At the r2SCAN+rVV10 level, a sheet of HfSeTe (space group P3m1) (3 layers) shows a density of states within about 0.2 eV of the Fermi level of 0.144 states/eV per atom.
At the DFT-PBE level, a (101) slab of Ta2Co (space group I4/mcm) (thickness t = 9.7 Å) shows a surface energy of 2.80 J/m2.
According to DFT-PBE, a (001) slab of Cr3S4-type FeTi2S4 (space group C2/m) (thickness t = 15.8 Å) has a work function of 4.54 eV.
According to DFT-r2SCAN, a two-dimensional (2D) nanosheet of hafnium(IV) oxide (space group P-3m1) (1L nanosheet) has an electron affinity of 2.86 eV. In experiments on HfO2 (phase not stated), the electron affinity is 2.5 eV.
At the PET-OMAD-S (machine-learned potential) level, dibarium nitride (space group R-3m) shows a volume of 34.7 Å³/atom. As measured, it has a volume of 35.03 Å³/atom (293 K, diffraction).
According to DFT-r2SCAN, rock-salt yttrium monoselenide (space group Fm-3m) has a lattice constant a of 5.759 Å. Experimentally, it has a = 5.701 Å (powder X-ray diffraction).
According to DFT-r2SCAN, a (110) slab of zinc-blende gallium mononitride (space group F-43m) (thickness t = 9.5 Å) (remark: doubtful: it includes the strain energy of another functional's geometry) has a surface energy of 2.16 J/m2.
According to PET-OMat-S (machine-learned potential), a (11-20) slab of Li5TlIn (space group R3m) (thickness t = 4.6 Å) has a surface energy of 0.58 J/m2.